First-principles data

With HSE, we obtain for BeMgTe₄Zn₂ (R3m, No. 160) ((101̄0)-plane biaxial strain: -2.4%) a lowest optical phonon at the zone centre (negative if imaginary) of 31.64 cm⁻¹.

Calculations on KLa₂NbO₆ (C2/m, No. 12) ((010)-plane biaxial strain: +1.5%) with r²SCAN+D3(BJ) yield an energy relative to the unstrained cell of 4.480 meV/atom and a mean in-plane stress, positive in tension of 2.976 GPa.

Calculations on YTaN2O (Pmc21) with r²SCAN+D3(BJ)-ATM yield a mean electronic relative permittivity of 7.797 and a long-wavelength refractive index (mean over directions) of 2.792.

Calculations on CN₂Ta₅Zr (P3m1, No. 156) with HSE yield a density of states within about 0.2 eV of the Fermi level of 0.330 states/eV per atom.

Calculations on NbTa2MoB4 (Amm2) with DFT-LDA yield an energy of formation of -0.79 eV/atom.

Calculations on Ge₃Hf₃N₈ (R3̄m, No. 166) ((112̄0)-plane biaxial strain: +3%) with GGA-PBEsol yield a volume of 12.1 Å³/atom.

Calculations on dolomite C₂CaMgO₆ (R3̄, No. 148) with GGA-PBEsol (remark: without LO-TO splitting) yield a top optical phonon of 1437 cm-1. Experiment gives it a highest zone-centre phonon of 1441 cm⁻¹ (295 K, Raman).

With r²SCAN+rVV10, we obtain for Ge₃Se₄Sn (Pm, No. 6) a hole mass (harmonic mean over directions) of 0.380 m_e.

With HSE, we obtain for NiAs-type NbS (P6₃/mmc, No. 194) ((101̄0)-plane biaxial strain: -3%) a volume of 14.8 Å³/atom. Experiment gives unstrained NbS (P63/mmc) a volume of 15.42 Å³/atom (diffraction).

Calculations on N₄Sc₃Ti (Cmmm, No. 65) with GGA-PBEsol yield a density of states within about 0.2 eV of the Fermi level of 0.175 states/eV per atom, a shear modulus (Hill average) of 182.2 GPa, a Young's modulus (Hill average) of 434.3 GPa, a Poisson's ratio (Hill average) of 0.192, a longitudinal speed of sound in a polycrystal of 10.09 km/s and a transverse speed of sound in a polycrystal of 6.231 km/s.

With PET-OMat-S (machine-learned potential), we obtain for Ag₃AuS₂ (R32, No. 155) a lowest optical phonon at the zone centre (negative if imaginary) of 32.09 cm⁻¹.

With GGA-PBEsol, we obtain for OSc₃Zn (P6₃/m, No. 176) a bulk modulus of 93 GPa.